Computed values

Br2ClI3Rb2Zr (space group Cm), ε_[001] = +2%, uniaxial; r2SCAN+D3(BJ); theoretical band gap: 2.3 eV
AgLiPd2Zr2 (space group Amm2); SG4; theoretical band gap: 0.0 eV
As2CdGe (space group P-4m2); HSE06; theoretical band gap: 0.0 eV; vs expt.: As2CdGe (I-42d): band gap = 0.52 eV (298 K)
SiO2 (space group C2); HSE06; theoretical band gap: 7.5 eV; vs expt.: SiO2 (amorphous, fused silica): band gap = 9.0 eV (298 K)
AlSbV6 (space group Pm-3); OFR2; theoretical band gap: 0.0 eV
RbSeTeY (space group R3m); LDA; theoretical band gap: 1.3 eV
BIn2NP2 (space group Cm), uniaxial [001] strain of -2.25%, laterally clamped; AM05; theoretical band gap: 0.0 eV
AlB4PSb4 (space group R3m); WC; theoretical band gap: 0.0 eV
ScPt2Ag (space group P4/mmm), on the lattice of ScPt2Zn; HSE06; theoretical band gap: 0.0 eV
F6YZr (space group Fm-3m), in the ScZrF6 lattice; MS0; theoretical band gap: 0.0 eV
AgCuBr6 (space group P312); LDA; theoretical band gap: 0.0 eV
BiOS2Sb (space group Ima2), in the YBiOS2 lattice; DSH; theoretical band gap: 1.3 eV
Al4P2AsSb (space group Pmm2); r²SCAN; theoretical band gap: 0.8 eV
Ta2NbWSe6 (space group R3); HSE06; theoretical band gap: 0.0 eV
trigonal BaSi2, ε_[0001] = -1.2%, uniaxial; HSE06; theoretical band gap: 0.0 eV; vs expt.: unstrained BaSi2 (Pnma): band gap = 1.24 eV (diffuse reflectance)
AuPtSi2Sr (space group I-4m2), in the SrAuCuSi2 lattice; TM; theoretical band gap: 0.0 eV
Al5N2P2Sb (space group R3m); HSE12s; theoretical band gap: 0.0 eV
K2Mg2PSb (space group P21/m), 2/2 SL; PBEsol; theoretical band gap: 1.2 eV
C2MoZr (space group R3m); r²SCAN; theoretical band gap: 0.0 eV
Sr2Pb (space group Fm-3m); PBE0; theoretical band gap: 1.3 eV
BaGeNi (space group P4/nmm); HSE06; theoretical band gap: 0.0 eV
BiIrP (space group P21/c); HSE12; theoretical band gap: 0.6 eV
AlAs2B3P2 (space group Fmm2); QSGW; theoretical band gap: 1.5 eV
VCo3Al2 (space group P4/mmm); PBEsol+SOC; theoretical band gap: 0.0 eV
Bi4S3Sb2 (space group P-3m1), +0.75% isotropic strain within the (0001) plane; HSE06+D3; theoretical band gap: 0.7 eV
AlAs2Ga2P (space group I-4m2), under an applied pressure of 1 GPa; SCAN+rVV10; theoretical band gap: 1.7 eV
BN (space group F-43m), +2.4% biaxial strain in the (110) plane, other dimensions held; DD-r2SCANH; theoretical band gap: 6.4 eV; vs expt.: unstrained BN (cubic, F-43m): band gap = 6.2 eV (indirect)
SnSb2Te4 (space group R-3m); HSE06; theoretical band gap: 0.5 eV
As2In5PSb2 (space group C2/m), shear strain of +2.25% between the [001] and [010] directions; MS-PBEl; theoretical band gap: 0.0 eV
In4Se3S (space group R3m); RS-DDH; theoretical band gap: 1.3 eV
LaAlTe2 (space group Pm), -3.6% uniaxial strain along [001]; evGW@r2SCAN; theoretical band gap: 0.8 eV
CoSi2Zr2 (space group C2/m), uniaxial [010] strain of +1.6%, laterally clamped; LDA; theoretical band gap: 0.0 eV